Simulation summary

Compound & Space group & System & Method & Remark & Result & observed \\
\hline
MnP-type NiGe(010) surface & - & thickness t = 5.1 Å & optB88-vdW & doubtful: it includes the strain energy of another functional's geometry & surface energy 1.62 J/m2 & - \\
ordered PbHf0.5Ti0.5O3 & I4/m & - & DFT (PBE) & - & energy of formation -2.45 eV/atom & - \\
Cs2GeCl6 & - & (111) thin film, slab thickness of about 11 Å & GLLB-SC & - & calculated smallest direct gap 4.288 eV & - \\
ordered CuIn0.75Al0.25O2 & P2/m & - & DFT (PBEsol) & doubtful & static permittivity 9.4 & - \\
monoclinic ZrO2 & - & - & r2SCAN meta-GGA & - & lattice constant a 5.156 Å; lattice constant b 5.229 Å; lattice constant c 5.332 Å; density 5.770 g/cm³; mean distance to the nearest neighbour 2.089 Å; β of the conventional cell 99.38 ° & a = 5.147, b = 5.205, c = 5.319 Å (powder XRD, on the paper's own axes), density = 5.89 g/cm³ (monoclinic, 298 K) \\
ordered In0.25Ga0.25Al0.5N & Pm & - & PBE+D3(BJ) & - & calculated widest gap near the Fermi level 1.991 eV; calculated gap between filled and empty levels 1.991 eV & - \\
Bi3MgLi4 & I4/mmm & - & DFT (PBE) & doubtful & density of states within about 0.4 eV of the Fermi level 0.409 states/eV per atom & - \\
sulvanite-type NbCu3S4 & P-43m & - & r²SCAN+D3(BJ)-ATM & - & hole mass (harmonic mean over directions) 0.789 m_e & - \\
O3-CrKS2(11-20) surface & - & thickness t = 7.2 Å & MACE-MPA-0 (machine-learned potential) & - & surface energy 0.47 J/m2 & - \\
Heusler MnCo2Ti(110) surface & - & thickness t = 8.3 Å & r2SCAN meta-GGA & doubtful & density of states within about 0.2 eV of the Fermi level 0.615 states/eV per atom; spin polarisation near the Fermi level -20.83 %; largest spin moment on one atom 3.761 μB & - \\
zincblende AlP(110) surface & F-43m & thickness t = 13.6 Å & PW91 & - & calculated smallest direct gap 1.399 eV & bulk AlP (zincblende, F-43m): smallest direct gap = 3.62 eV (300 K, excitonic gap, photoluminescence) \\
ordered CdSe0.5Te0.5 & P3m1 & neutral V_Se center (site 1 of 3), 36 atoms per supercell & DFT (PBEsol) & - & calculated widest gap near the Fermi level 0.545 eV; calculated gap between filled and empty levels 0.545 eV & - \\